Calculated properties

compound & symmetry & measured & theory & remark & highest Γ-point phonon frequency [cm^-1] \\
\hline
CuTaS3 & Amm2, orthorhombic & - & PET-OMat-S (machine-learned potential) & without LO-TO splitting & 386 \\
high quartz (SiO2) & - & SiO2 (P42/mnm): highest zone-centre phonon = 966.2 cm⁻¹ (Raman) & GGA-PBE & without LO-TO splitting & 1162 \\
MgAs2O6 & P-421m, tetragonal & - & MACE-MPA-0 (machine-learned potential) & without LO-TO splitting & 839 \\
bct Si & I4/mmm, tetragonal & Si (Fd-3m): highest zone-centre phonon = 520 cm⁻¹ (Raman scattering) & Tersoff (force field) & without LO-TO splitting & 583 \\